Compound & Symmetry & Case & Functional & Remark & Result & expt. \\
\hline
MgGaB2C2 & Pmm2 & on the lattice of MgAlB2C2 & DFT (PBEsol) & - & DOS within ~0.2 eV of E$_F$ 0.176 states/eV per atom & - \\
PtNi$_3$GeSi$_3$ & Pm & - & PET-OMat-S (machine-learned potential) & - & formation energy -0.46 eV atom⁻¹ & - \\
GeSi$_2$O$_6$ & C2 & - & DFT (PBEsol) & doubtful: it includes the strain energy of another functional's geometry & formation energy -2.46 eV atom⁻¹ & - \\
TaNbO$_5$ & P2/m & - & DFT (PBEsol) & - & computed E$_g$^dir 1.807 eV & - \\
MoSSe & P$\bar{3}$m1 & uniaxial strain ∥ [0001]: +4.5%, transverse dimensions constant & PBE+D3(BJ) & - & lowest optical phonon frequency at Γ (imaginary shown as negative) 22.45 cm-1; one-third of the trace of the high-frequency dielectric tensor 12.60 & - \\
Sc$_2$InAlN$_4$ & P2/m & - & PET-OMAD-S (machine-learned potential) & without LO-TO splitting & maximum zone-center phonon frequency (no LO-TO splitting) 671 cm-1 & - \\
K$_6$NbAsSe$_8$ & R3 & - & DFT (PBEsol) & - & computed E$_g$^dir 1.335 eV & - \\
MoAs$_2$ & C2/m & - & r2SCAN meta-GGA & - & ρ 8.013 g/cm^3; ⟨d$_{NN}$⟩ 2.545 Å; unit-cell edge length a 9.071 Å; unit-cell parameter b 3.328 Å; length of lattice vector c 7.744 Å; conventional unit cell angle β 119.4 deg & a = 9.064, b = 3.295, c = 7.715 Å (on the paper's own axes) \\
MgGe3Zn2O6 & P3m1 & on the lattice of MgSn3Zn2O6 & vdW-DF-cx & doubtful & harmonic mean of the directional hole effective masses 1.742 m_e & - \\
KInP2S7 & C2 & +3% biaxial strain in the (010) plane, other dimensions held & HSE06@PBE & - & computed E$_g$^dir 3.079 eV & - \\
CaAl$_2$ZrO$_6$ & R32 & - & SCAN & doubtful: it includes the strain energy of another functional's geometry & formation energy -3.45 eV atom⁻¹ & - \\
MgZn$_2$O$_3$ & P6$_3$mc & - & DFT (PBE) & - & ρ 4.560 g/cm^3; ⟨d$_{NN}$⟩ 1.998 Å; unit-cell edge length a 3.294 Å; length of lattice vector c 15.73 Å & - \\